YZnAsO (R-3m), (11-20) surface, 3.9 Å film by LDA => ionization energy 4.81 eV
ZrRhAs (F-43m), (110) face, 8.5 Å film by WC => ionization energy 3.80 eV
K2TlPO4 (Imm2), (100) face, 5.7 Å film by r²SCAN+D4 => ionization energy 3.30 eV
Sr2AsCl (R-3m), (11-20) face, 8.9 Å film by r²SCAN+SOC => ionization energy 3.62 eV
YTaN2O (Pmc21), (010) face, 18.4 Å film by r²SCAN+D3(BJ) => ionization energy 5.23 eV
MgBe2Se3 (Cc), (010) face, 5.8 Å film by HSEsol => ionization energy 6.27 eV
CaSnO3 (Cmcm), (110) surface, 6.0 Å film by optB86b-vdW => ionization energy 5.23 eV; vs measured: CaSnO3 (Pnma): ionisation energy 8.207 eV (film, 17 nm, in situ UPS)
YAgOSe (R-3m), (11-20) face, 5.9 Å film by HISS (remark: doubtful: the cells may differ in a second way, such as a distortion that only some of them made, so their differences needn't come from the stated change) => ionization energy 5.61 eV